marrite (AgPbAsS3): calculated and measured properties

Density
- experiment: 5.822 g/cm³ (marrite, monoclinic, calculated from X-ray cell)
- calculated, HSE: 5.578 g/cm³
- calculated, r²SCAN: 5.69 g/cm³

Volume
- experiment: 22.90 Å³/atom (diffraction)
- calculated, r²SCAN: 23.66 Å³/atom
- calculated, HSE: 24.11 Å³/atom
- calculated, GGA-PBEsol: 22.32 Å³/atom
- calculated, MACE-MPA-0 (machine-learned potential): 24.73 Å³/atom
- calculated, PET-MAD-S 1.6 (machine-learned potential): 23.97 Å³/atom